DFT results

With PBEsol, we obtain for trigonal Mn5S6 (P-31c, No. 163) (remark: not the ground state) a formation enthalpy of -0.59 eV/atom.
With LDA, we obtain for post-perovskite magnesium metagermanate ((001) plane strained biaxially by +0.5%) an electron band mass of 0.29 mₑ.
Calculations on rhombohedral CsLiInBi (R3m, No. 160) with PBEsol (remark: doubtful: the gap is so narrow that the bands may be inverted) yield a directional harmonic mean hole mass ⟨1/mh*⟩⁻¹ of 0.275 mₑ.
With r2SCAN, we obtain for hexagonal LiBa2CuSb2 (P-6m2, No. 187) an electron band mass of 0.36 mₑ.
With r2SCAN, we obtain for orthorhombic Fe14AlSn (Cmmm, No. 65) ((010) biaxial strain, ε∥ = +2%, ε⊥ = 0) a magnetic moment per atom of 2.33 μB/atom.
Calculations on monoclinic ordered Ga0.4Sc0.6N (C2/m, No. 12) with SevenNet-l3i5 (machine-learned potential) (remark: without LO-TO splitting) yield a top zone-centre optical mode of 584 cm⁻¹.
Calculations on β-acetonitrile (C2H3N) (2 GPa) with GW (G0W0@PBEsol) yield a calculated minimum direct energy gap of 10.10 eV.
With PET-OMat-S (machine-learned potential), we obtain for Fe4Pt2Au3 (Imm2) a formation enthalpy of 0.01 eV/atom.
Measurements on unstrained Nb2O5 (C2/c) find a volume of 11.91 Å³/atom (diffraction). With HSE06, we obtain for N-niobium pentoxide (C2/m, No. 12) ((001) plane strained biaxially by -2.4%) an atomic volume of 13.5 Å3/atom.
Calculations on NbWS2Se2 (Pm) with LDA yield a near-Fermi-level density of states (DOS, window half-width ≈ 0.4 eV) of 0.384 states/eV per atom.
With rev-vdW-DF2, we obtain for monoclinic ordered SbGaS0.5Se2.5 (Cm, No. 8) a mean distance d_avg of the 4 nearest atoms from the Sb site of 2.799 angstrom.
Calculations on simple cubic barium bismuthate with HSE06 yield a near-Fermi-level density of states (DOS, window half-width ≈ 0.2 eV) of 0.122 states/eV per atom.